Q: What does r2SCAN+rVV10 give for monoclinic CrCsP₂S₇ (space group C2)?
A: The net magnetization is 0.27 μB per atom.

Q: What does HISS give for monoclinic Mo₆WTa₂ (space group C2/m)?
A: The density of electronic states g(E) within roughly 0.2 eV on either side of the Fermi level is 0.351 states/eV per atom.

Task: estimate the r2SCAN+D3(BJ) result for monoclinic Se₂S (space group P2₁) (at 2 GPa).
Answer: harmonic mean of the directional hole effective masses 0.794 m_0

Task: estimate the LAK result for cubic AlPt₃ (-2% biaxial strain in the (111) plane).
Answer: theoretical energy gap 0.00 eV

Task: estimate the r2SCAN result for rhombohedral TiIn₂RbCl₆ (space group R3) (+1.5% biaxial strain in the (0001) plane).
Answer: net magnetization 0.10 μB per atom

Task: estimate the PET-OMAD-S (machine-learned potential) result for tetragonal Zn₂GeSiN₄ (space group I4̄).
Answer: bulk modulus K 189 GPa

Q: What does PBEsol give for Sc4NiPd2Zn (space group R-3m)?
A: The formation enthalpy is -0.66 eV per atom.

Q: What does rev-vdW-DF2 give for monoclinic gold(III) chloride (space group P2₁/c) (+0.75% biaxial strain in the (001) plane)?
A: The onset of the high-absorption region (α ≥ 10/μm) is 1.542 eV, the reflectance at 589 nm is 27.60 %, the real refractive index (589 nm) is 2.213, the k at 589 nm is 1.379, the real refractive index (193 nm) is 2.008 and the k at 193 nm is 0.259.

In experiments on unstrained Ta2O5 (Amm2), the band gap is 4.0 eV (powder, diffuse reflectance).
Q: What does CAM-B3LYP give for B-tantalum pentoxide (+1.5% uniaxial strain along [100])?
A: The theoretical min. direct gap is 7.912 eV.

Task: estimate the PET-OMat-S (machine-learned potential) result for V3Co (space group P63/mmc) (remark: without LO-TO splitting).
Answer: ω_max(Γ) 316 cm⁻¹

Q: What does SCAN+rVV10 give for tetragonal Y₄CSn₂ (space group I4/mmm)?
A: The theoretical energy gap is 0.00 eV.

Q: What does EV93 give for orthorhombic HfCs₂O₃ (space group Cmce)?
A: The average ε∞ is 2.937 and the zero-frequency electronic refractive index (directional average) is 1.714.

Q: What does r2SCAN give for monoclinic ZnHgBe₂TeSe₃ (space group Cm) (+0.8% biaxial strain in the (001) plane)?
A: The harmonic mean of the directional hole effective masses is 0.337 m_0, the energy difference ΔE with respect to the unstrained lattice is 0.921 meV per atom and the average in-plane normal stress (+ tensile, − compressive) is 0.848 GPa.

Task: estimate the r2SCAN result for Ca2CdPBi (space group Cmc21).
Answer: median optical excitation energy 3.401 eV

Q: What does PBEsol give for tetragonal BiSc₄S₃ (space group I4/mmm) (+1% uniaxial strain along [110])?
A: The density of electronic states g(E) within roughly 0.2 eV on either side of the Fermi level is 0.472 states/eV per atom, the energy difference ΔE with respect to the unstrained lattice is 0.515 meV per atom and the longitudinal stress in uniaxial tension (+) or compression (−) is 0.925 GPa.

Q: What does SG4 give for Pb2SeS3 (space group Pmc21) (remark: doubtful: it includes the strain energy of another functional's geometry)?
A: The formation enthalpy is -0.28 eV per atom.

Q: What does r2SCAN+rVV10 give for ludlockite Fe₄PbAs₁₀O₂₂ (-0.5% biaxial strain in the (001) plane) (remark: not the ground state; without LO-TO splitting)?
A: The ω_max(Γ) is 805 cm⁻¹.

Experimentally, Co0.5Ni0.5 (alloy, fcc, Fm-3m) has a saturation moment per atom of 1.173 μB (298 K).
Task: estimate the LAK result for L10 NiCo (started as P4/mmm).
Answer: net magnetization 1.29 μB per atom

Task: estimate the PBEsol result for orthorhombic CuLa₃ (space group Pnma) (+1.5% biaxial strain in the (001) plane).
Answer: theoretical energy gap 0.00 eV

Q: What does PBEsol give for Ru6CoCu (space group Pm-3)?
A: The volume is 13.1 A^3/atom.

Task: estimate the LDA result for tetragonal AlGaAs₂ (space group P4̄m2) (+5.4% shear strain between [100] and [001]) (remark: doubtful).
Answer: conduction-band effective mass 0.07 m_0

Q: What does PET-MAD-S 1.6 (machine-learned potential) give for orthorhombic Nb₂ZrTi₃GeSi₂ (space group Amm2) (remark: without LO-TO splitting)?
A: The ω_max(Γ) is 394 cm⁻¹.

Task: estimate the HSE06 result for trigonal In₃NAs₂ (space group P3m1).
Answer: theoretical energy gap 0.00 eV

In the lab, unstrained CdTe (F-43m) shows a refractive index of 2.7 (at 3000 nm).
Task: estimate the HSE06 result for cinnabar cadmium telluride (space group P3₁21) (+2.4% shear strain between [11-20] and [0001]) (remark: doubtful).
Answer: onset of the high-absorption region (α ≥ 10/μm) 2.724 eV, reflectance at 589 nm 32.80 %, real refractive index (589 nm) 3.658, k at 589 nm 0.273, real refractive index (193 nm) 1.399 and k at 193 nm 2.392